| Formula | Space group | Case | Method | Remark | Result | experiment |
|---|---|---|---|---|---|---|
| Cu2HgSnTeS3 | Cm | - | DFT-HSE06 | - | calculated band gap 0.5 eV | - |
| LaBO3 | Pnma | - | r2SCAN+rVV10 | - | energy of formation -3.4 eV per atom | - |
| Li2CuSn2 | I41/amd | - | r2SCAN+rVV10 | - | energy of formation -0.3 eV per atom | - |
| HfSi2O6 | #15 | - | DFT-HSE06 | - | lattice thermal conductivity along a at 300 K by the Boltzmann equation in HSE06 10.00 W/(m K); lattice thermal conductivity along b at 300 K by the Boltzmann equation in HSE06 10.46 W/(m K); lattice thermal conductivity along c at 300 K by the Boltzmann equation in HSE06 14.26 W/(m K); free path beyond which half of the heat is carried at 300 K by the Boltzmann equation in HSE06 52.1 nm; mean lattice thermal conductivity with one isotope of each element at 300 K by the Boltzmann equation in HSE06 11.36 W/(m K); share of the heat-carrying phonons' scattering that is by four-phonon collisions at 300 K by the Boltzmann equation in HSE06 11.3 % | - |
| CdGaSbTe | #160 | - | HSE06+D3 | - | calculated least direct gap 0.87 eV; density 5.91 g/cm³; energy above competing phases 43 meV/atom | - |
| Al2CTe | #122 | - | HSE06+D3 | - | calculated least direct gap 1.32 eV; calculated band gap with spin-orbit coupling 1.19 eV; density 4.49 g/cm³; energy above competing phases 77 meV/atom | - |
| zirconium silicide (Zr3Si) | #86 | compare: mixture | BEEF-vdW | - | formation energy in BEEF-vdW -0.568 eV per atom; spread of the formation energy over BEEF-vdW's ensemble 0.088 eV per atom; spread of the energy above the mixture of its competing phases 19 meV per atom; share of the ensemble in which it lies below the mixture of its competing phases 15 % | formation enthalpy -52 kcal/mol (single crystal, 298.15 K) |
| CaGeSe2 | #6 | - | r2SCAN+rVV10, Reuss's bound at 300 K | - | Reuss bulk modulus at 300 K by r2SCAN with dispersion forces 41.5 GPa | - |
| Hf2AlN MAX phase | - | - | Boltzmann equation in r2SCAN | without scattering by electrons; metallic, and in good metals electrons carry most of the heat; the lattice part leaves out scattering by electrons, so may be too high | electronic thermal conductivity by Wiedemann Franz at 300 K (r2SCAN) 40.00 W/(m K); ratio of the best direction's lattice thermal conductivity to the worst's at 300 K by the Boltzmann equation in r2SCAN 1.73; lattice thermal conductivity in its worst direction at 300 K by the Boltzmann equation in r2SCAN 16.17 W/(m K); mean lattice thermal conductivity at 300 K by the Boltzmann equation in r2SCAN 24.09 W/(m K) | - |
| InAl2P3 | Cc | - | DFT-r2SCAN | - | density 3.28 g/cm³; energy above competing phases 3 meV/atom; cohesive energy 3.91 eV/atom | - |
| ZnTe (zinc telluride) | #186 | wavelength: 1550 | crystal optics for second-harmonic generation (r2SCAN's bands, shifted to HSE06's gap) | - | birefringence at 1550 nm 0.010 | - |
| La2Pd2O5 | P42/m | - | DFT-r2SCAN | - | bulk modulus 144 GPa | - |
| BiRhTe | Pca21 | (100) surface | r2SCAN+rVV10 | - | work function 4.6 eV | - |
| copper mercury aluminum sulfide (CuHg2AlS4) | #121 | wavelength: 940, thickness: 600, diameter: 5, bias: 1.2, gap: HSE06, bands: hse06 | a photodiode's simulation (drift-diffusion, with HSE06's gap and carriers and r2SCAN's spectrum) | - | quantum efficiency at 940 nm 0.00 %; bandwidth-efficiency product 0.00 GHz | - |
| CaAl2Ge2 | P-3m1 | - | vdW-DF-cx | - | volume 21 Å³ per atom | volume 21.68 Å³/atom (293 K, diffraction) |
| stannite-type CuZn2InS4 | - | - | r2SCAN+rVV10 | - | shear modulus 31 GPa; Young's modulus 82 GPa | - |
| MnFe4Ga | P-1 | (01-1) surface | DFT-r2SCAN | - | work function 4.2 eV | - |
| copper vanadium oxide (Cu2VO5) | #14 | - | r2SCAN+U | - | energy of formation -1.3 eV per atom | - |
| Pd4Au3Ga | I4/mmm | - | DFT-r2SCAN | - | volume 16 Å³ per atom | - |
| MgHfPd | P4/nmm | - | G0W0 from r2SCAN | - | lifetime of electrons at 2 eV by G0W0 8.4 fs; inelastic mean free path of electrons at 2 eV by G0W0 2.4 nm; inelastic mean free path of electrons at 5 eV by G0W0 0.7 nm; lifetime of holes at 2 eV by G0W0 4.3 fs; inelastic mean free path of holes at 2 eV by G0W0 2.4 nm | - |
| cesium erbium zinc telluride (CsErZnTe3) | #63 | - | r2SCAN+rVV10 | - | energy of formation -1.3 eV per atom | - |
| Er2(SO4)3 | Pbcn | - | DFT-HSE06 | - | volume 16 Å³ per atom | volume 16.20 Å³/atom (diffraction) |
| NiV2Te2O10 | #2 | - | HSE06, on the structure from r2SCAN | - | electronic permittivity 5.27 | - |
| titanium indium nitride (Ti3In2N) | #213 | - | DFT-r2SCAN | - | shear modulus 84 GPa; Young's modulus 212 GPa | - |